Calculated properties

| Crystal | Space group | Method | Remark | ω_max(Γ) [cm⁻¹] | lab value |
|---|---|---|---|---|---|
| MoSSe | #186 | GFN1-xTB (tight binding) | doubtful: it relaxed to a cell whose proportions differ from the given one's by over 8%; without LO-TO splitting | 365 | MoSSe (Janus 2H-type monolayer, P3m1): highest zone-centre phonon = 441 cm⁻¹ (monolayer, 298 K, Raman) |